At the HSE06, corrected for spin-orbit coupling level, monoclinic AlVTe2O8 [#14] shows a computed band gap Eg of 4.29 eV. As measured, AlVTe2O8 (P21/c) has a band gap of 2.9 eV (UV-vis diffuse reflectance).

According to G0W0@HSE06, Ca2Ge [Pnma] (on the r2SCAN structure) has a computed smallest direct band-gap energy Eg,dir of 1.00 eV.